PbPtO4 (P2/m, No. 10) (on the lattice of SnPtO4) was studied in QSGW, where its calculated smallest direct gap equals 2.474 eV. KNa<sub>2</sub>PO<sub>4</sub> (I-42m) was studied in hybrid DFT (HSE06), where its calculated smallest direct gap equals 6.430 eV. SbInO<sub>3</sub> (Cm) was studied in DFT (LDA), where its calculated smallest direct gap equals 3.188 eV. Within DFT (r2SCAN), RbKTiCl<sub>6</sub> (I-4) is found to have a calculated smallest direct gap of 2.443 eV. Within DFT (PBEsol), CaAg<sub>2</sub>S<sub>2</sub> (P-3m1) (at 10 GPa) is found to have a calculated smallest direct gap of 0.942 eV. Within evGW0@r2SCAN, C<sub>10</sub>H<sub>6</sub>S<sub>2</sub> (P-1) is found to have a calculated smallest direct gap of 4.784 eV. C<sub>2</sub>N<sub>4</sub>O<sub>4</sub>S<sub>3</sub> (C2/c) (-1% biaxial strain in the (001) plane) was studied in HSE06+D3, where its calculated smallest direct gap equals 2.775 eV, its energy relative to the unstrained cell equals 0.419 meV/atom and its mean in-plane stress, positive in tension equals -0.199 GPa. Ba<sub>2</sub>Sr<sub>4</sub>N<sub>3</sub>H<sub>3</sub> (C2/m) (+1.5% biaxial strain in the (010) plane) was studied in HSE03, where its calculated smallest direct gap equals 2.411 eV, its energy relative to the unstrained cell equals 2.215 meV/atom and its mean in-plane stress, positive in tension equals 1.120 GPa. Within hybrid DFT (HSE06), Be<sub>2</sub>Zn<sub>3</sub>Se<sub>5</sub> (R3m) is found to have a calculated smallest direct gap of 3.055 eV. Within RS-DDH, KInMo2O8 (P-3m1) is found to have a calculated smallest direct gap of 7.260 eV. Within HISS, Mg<sub>2</sub>Zn<sub>5</sub>S<sub>7</sub> (R3m) is found to have a calculated smallest direct gap of 4.051 eV and a hole mass (harmonic mean over directions) of 0.603 m_e. Within DFT (r2SCAN), ordered Zr<sub>0.5</sub>Ti<sub>0.5</sub>O<sub>2</sub> (R-3m) is found to have a calculated smallest direct gap of 2.236 eV. As measured, Zr0.5Ti0.5O2 (alloy, Pbcn) has a band gap of 3.65 eV (diffuse reflectance at room temperature). Within GFN1-xTB (tight binding), zirconium trisulfide (ZrS<sub>3</sub>) (P2<sub>1</sub>/m) (remark: doubtful: it relaxed to a cell whose proportions differ from the given one's by over 8%) is found to have a calculated smallest direct gap of 1.176 eV. Measurements on it find a smallest direct gap of 2.57 eV (ZrSe3 type, single crystal, E perpendicular to b, optical absorption). Within hybrid DFT (HSE06), 4H-germanium (+3% shear strain between [11-20] and [1-100]) is found to have a calculated smallest direct gap of 0.390 eV and a median energy of the optical transitions of 3.771 eV. Within DD-PBE0, NaCdI<sub>3</sub> (R-3) is found to have a calculated smallest direct gap of 3.998 eV. Hf<sub>2</sub>Sn<sub>3</sub>S<sub>10</sub> (C2/m) (on the lattice of Hf2Sn3Se10) was studied in HSE06+D3(BJ), where its calculated smallest direct gap equals 1.475 eV.